Simulation summary

When BiK2LiBr6 in No. 148 (fixed LiK2BiCl6 cell) is calculated with WC, the computed bandgap energy is 3.15 eV.

We ran M06-SX on CdB2PbO6 in No. 148 and found that its computed bandgap energy is 3.40 eV.

We ran r2SCAN-L on InZrSi2 in No. 123 and found that its computed bandgap energy is 0.00 eV.

When Heusler Co2MnGe ((001) biaxial strain, ε = -3%) is calculated with HSE06, the computed bandgap energy is 0.00 eV. In the lab, unstrained Co2MnGe (L21 Heusler, Fm-3m) shows a band gap of 0 eV (metallic, no gap).

When Pt2Te2SeS in No. 6 is calculated with AM05, the computed bandgap energy is 0.00 eV.

When LiAlSe2 in I-42d is calculated with GW (G0W0@HSE06), the computed bandgap energy is 4.76 eV. Experiment gives LiAlSe2 (Pna21) a band gap of 3.6 eV (powder, optical band gap).

When NbMo4Pt2Al in P-4m2 is calculated with HISS, the computed bandgap energy is 0.00 eV.

We ran LDA on ZrBaO3 in No. 140 and found that its computed bandgap energy is 2.96 eV. Measurements on ZrBaO3 (perovskite, Pm-3m) find a band gap of 5.0 eV (powder, optical spectroscopy).

We ran LDA on Al3Cu2NiZr3 in No. 189 and found that its computed bandgap energy is 0.00 eV.

We ran PBEsol+DMFT on Mn3CrHf2 in No. 166 and found that its computed bandgap energy is 0.00 eV.

We ran MGGAC on LaYPd4Al2 in P-6m2 and found that its computed bandgap energy is 0.00 eV.

When Ga2AlPSb2 in P3m1 is calculated with TPSSh, the computed bandgap energy is 0.81 eV.

When Al2ZnSe4 in No. 121 is calculated with HSE06, the computed bandgap energy is 3.06 eV. In the lab, Al2ZnSe4 (I-4) shows a band gap of 3.52 eV (13 K, optical energy gap).

When InGaN2 in P-4m2 (-1% biaxial strain in the (100) plane) is calculated with HSE06, the computed bandgap energy is 1.41 eV. In experiments on In0.5Ga0.5N (alloy, wurtzite, P63mc), the band gap is 1.75 eV (film, 295 K, optical absorption).

We ran HSEsol+SOC on Bi3Au4Ca4As in No. 44 and found that its computed bandgap energy is 0.00 eV.

When CaBaAs2 in No. 187 (-1% uniaxial deformation along [1-100]) is calculated with SG4, the computed bandgap energy is 0.00 eV.

When BiSAt in No. 11 (+4.5% strain along the [100] axis, no transverse cell relaxation) is calculated with PBEsol, the computed bandgap energy is 1.33 eV.

We ran HSE06 on Pt2Nb in No. 71 ((001) biaxial strain, ε = -0.8%) and found that its computed bandgap energy is 0.00 eV.

When In2Ni4Ir2BC in No. 139 is calculated with HISS, the computed bandgap energy is 0.00 eV.

We ran optB86b-vdW on In3GaTe2Se2 in R3m (+2.25% shear strain between [1-100] and [11-20]) (remark: doubtful: the gap is so narrow that the bands may be crossed or inverted) and found that its computed bandgap energy is 0.13 eV.

We ran DD-r2SCANH on ZrPtGe in F-43m (at 1.5 GPa) and found that its computed bandgap energy is 1.60 eV.

We ran optB88-vdW on ScSb2SeS3Br in No. 8 and found that its computed bandgap energy is 1.30 eV.

When InAg in P63/mmc is calculated with HSE03, the computed bandgap energy is 0.00 eV.

We ran r2SCAN+D4 on Ag3RbTe2 in No. 164 ((0001) biaxial strain, ε = +1.6%) and found that its computed bandgap energy is 1.87 eV.

When RbO2Cl in No. 63 ((001) biaxial strain, ε = -0.5%) is calculated with LDA, the computed bandgap energy is 1.88 eV.

We ran HSE06 on GeSi3 in P3m1 (at 8 GPa) and found that its computed bandgap energy is 0.80 eV.

We ran PBEsol on Al7As5Sb2 in No. 160 (pressure: 1.5 GPa) and found that its computed bandgap energy is 0.36 eV.

When Ta2ZrMoSi2 in No. 42 is calculated with r2SCAN+SOC, the computed bandgap energy is 0.00 eV.

We ran HSEsol on TlSbTeO6 in No. 149 (under biaxial strain of +2% in the (0001) plane, other dimensions fixed) and found that its computed bandgap energy is 2.64 eV.

We ran DD-RSH-CAM on SnSrO3 in No. 74 and found that its computed bandgap energy is 4.92 eV. In experiments on SnSrO3 (perovskite, Pnma), the optical gap is 4.06 eV.

We ran HSEsol on SrTaO3 in Imma and found that its computed bandgap energy is 0.00 eV.

We ran HSE06 on Ni6Ge2Si in P-62m (-1% biaxial strain in the (0001) plane) and found that its computed bandgap energy is 0.00 eV.